First-principles data

| Compound | Symmetry | Case | Method | Theoretical minimum direct energy gap [eV] | experiment |
|---|---|---|---|---|---|
| In5Ga3Se8 | C2 | - | HSE06@PBE | 1.156 | - |
| orthorhombic sodium metatantalate | Pnma | 8 GPa | DFT (PBE) | 3.115 | NaTaO3 (perovskite, Pnma) at ambient pressure: band gap = 4.0 eV (powder, solid-state synthesis at 850 °C) |
| orthorhombic zirconium(IV) oxide | Pca2$_{1}$ | -1% biaxial strain parallel to (100) | DFT (PBEsol) | 3.951 | unstrained ZrO2 (monoclinic, P21/c): smallest direct gap = 5.3 eV (electron energy loss spectroscopy) |
| tetragonal ordered Mg$_{0.5}$Zn$_{0.5}$O | P-4m2 | +1.2% biaxial strain parallel to (001) | HSE06@PBE | 3.597 | Mg0.5Zn0.5O (alloy, P63mc): band gap = 4.5 eV (film) |
| tetragonal lithium aluminum ditelluride | I-42d | - | HSE06 hybrid DFT | 3.183 | - |
| orthorhombic ordered Ge$_{0.5}$Si$_{0.5}$O$_{2}$ | Pmn2$_{1}$ | - | GW (G0W0 from PBE) | 5.384 | - |
| SnSi4C5 | P3m1 | at 6 GPa | GW (G0W0 from PBE) | 3.016 | - |
| rhombohedral ordered In$_{0.5}$Ga$_{0.25}$Al$_{0.25}$P | R3m | +1.2% [11-20] uniaxial strain | vdW-DF2 | 0.717 | - |
| orthorhombic ordered In$_{0.5}$Al$_{0.5}$N | Pna2$_{1}$ | - | DFT (PBE) | 1.516 | In0.5Al0.5N (alloy, wurtzite, P63mc): optical gap = 2.56 eV (film, sputtered on sapphire, degenerate n-type 10^20-10^21 cm-3, Burstein-Moss shifted) |
| cubic perovskite magnesium metastannate | - | - | DFT (PBEsol) | 2.042 | - |
| 4H-carborundum | P6$_{3}$mc | +2.4% (0001) biaxial strain, out-of-plane dimension fixed | DFT (PBEsol) | 3.193 | unstrained SiC (cubic, F-43m): smallest direct gap = 6.0 eV (300 K) |
| orthorhombic ordered Ba$_{0.5}$Ca$_{0.5}$HfO$_{3}$ | Pmm2 | - | PBE0 | 6.105 | - |
| rhombohedral AlIn$_{5}$N$_{6}$ | R3 | - | HSE06 hybrid DFT | 1.290 | - |
| tetragonal ordered Ba$_{0.5}$Sr$_{0.5}$HfO$_{3}$ | P4/mmm | +1.5% (001) biaxial strain, out-of-plane dimension fixed | HSE06@PBE | 5.631 | - |
| monoclinic ordered W$_{0.5}$Mo$_{0.5}$S$_{2}$ | Pm | +1.5% biaxial strain parallel to (001) | PBE+D3(BJ) | 1.545 | unstrained W0.5Mo0.5S2 (alloy, P63/mmc): smallest direct gap = 1.86 eV (300 K, A exciton transition energy, exciton binding not added) |
| HfSiC2 | P3m1 | - | DFT (PBEsol) | 0.874 | - |
| rhombohedral magnesium metagermanate | R32 | +1.6% biaxial strain parallel to (11-20) | r2SCAN meta-GGA | 3.589 | unstrained MgGeO3 (Pbca): optical gap = 5.68 eV (polycrystal, 295 K, diffuse reflectance) |
| Al3P2As | P3m1 | -1.5% uniaxial strain along [0001] | GW (G0W0 from PBE) | 3.086 | - |
| rhombohedral BaTiO3 | R3m | -1.5% uniaxial strain along [0001] | PBE0 | 4.719 | unstrained BaTiO3 (P4mm): smallest direct gap = 3.05 eV (298 K, optical absorption) |
| Sb2Se2Te | - | sheet, -1.5% biaxial strain in its plane | HSE06@PBE | 1.373 | - |
| AlNbO4 | P-4m2 | on the lattice of ScNbO4 | r2SCAN meta-GGA | 2.213 | - |
| tetragonal aluminium thiophosphate | P-42c | +1.6% biaxial strain parallel to (001) | HSE06 hybrid DFT | 3.909 | - |
| orthorhombic La$_{4}$N$_{2}$S$_{3}$ | Pnnm | - | DFT (PBE) | 1.722 | - |
| sodium hexachloroniobate(V) | - | 2D slab, -3% equibiaxial in-plane strain | HSE06@PBE | 3.953 | - |
| rhombohedral GaInS$_{3}$ | R3c | +1.5% biaxial strain parallel to (0001) | DFT (PBEsol) | 0.434 | unstrained GaInS3 (P61): band gap = 2.73 eV (imaging spectroscopic ellipsometry) |
| wurtzite CuI | P63mc | -0.8% uniaxial strain along [0001] | B3LYP | 2.661 | unstrained CuI (γ, F-43m): band gap = 3.1 eV (direct) |
| BaCdAsF | P4/nmm | +3% uniaxial strain along [001], other dimensions held | r2SCAN meta-GGA | 1.408 | - |
| monoclinic ClKO$_{3}$ | P2$_{1}$/m | - | DFT (PBE) | 5.475 | band gap = 8.0 eV (reflection and photoemission yield spectra) |
| monoclinic ordered W$_{0.25}$Mo$_{0.75}$S$_{0.75}$Te$_{1.25}$ | Pm | -0.8% biaxial strain parallel to (001) | HSE06@PBE | 1.472 | - |
| tetragonal Al$_{2}$As$_{4}$BGa | P-42m | - | r2SCAN+rVV10 | 1.297 | - |
| monoclinic HfO2 | P21/c | - | DFT (PBE) | 4.133 | smallest direct gap = 5.61 eV (monoclinic, powder, 300 K, diffuse reflectance) |
| orthorhombic ordered Hf$_{0.5}$Ti$_{0.5}$O$_{2}$ | Pnc2 | +2.4% biaxial strain parallel to (001) | DFT (PBE) | 2.880 | - |